ScRhAl5 [P4/mmm] was studied in r2SCAN, where its E_f equals -0.67 eV per atom.
K2O3Sn [No. 62] was studied in r2SCAN, where its E_f equals -1.78 eV per atom.
Within r2SCAN, Al2OTi6 [No. 225] is found to have an E_f of -0.91 eV per atom.
Within r2SCAN, YAu2 [I4/mmm] is found to have an E_f of -0.92 eV per atom. In experiments on it, the formation enthalpy is -253.8 kJ/mol (high-temperature direct synthesis calorimetry).
MgO32Sn4Sr23 [No. 65] (ISPIN = 1) was studied in r2SCANh, where its E_f equals -2.76 eV per atom.
Ca16Cr15NbO48 [No. 2] was studied in r2SCAN+U, where its E_f equals -2.70 eV per atom.
N5Sc4Zr [No. 71] was studied in LDA, where its E_f equals -2.31 eV per atom.
Within r2SCAN, Bi2Sc3Te [No. 164] is found to have an E_f of -1.00 eV per atom.
Within r2SCAN, AuMn16Rh15Si16 [No. 8] is found to have an E_f of -0.69 eV per atom.
Al6In17LaO36 [No. 1] was studied in r2SCAN, where its E_f equals -2.26 eV per atom.
Within r2SCAN+rVV10, As2GaK2Na [No. 72] is found to have an E_f of -0.65 eV per atom.
Within r2SCAN, AsSe4Y5 [No. 71] is found to have an E_f of -2.00 eV per atom.
Ca4MgAl2Si3O14 [P1] was studied in r2SCAN, where its E_f equals -3.26 eV per atom.
BIr6Zr2 [No. 225] was studied in r2SCAN, where its E_f equals -0.89 eV per atom.
BiInSe3 [No. 160] was studied in rev-vdW-DF2, where its E_f equals -0.44 eV per atom.
Nd5Ni2Bi [I4/mcm] was studied in r2SCAN, where its E_f equals -0.43 eV per atom.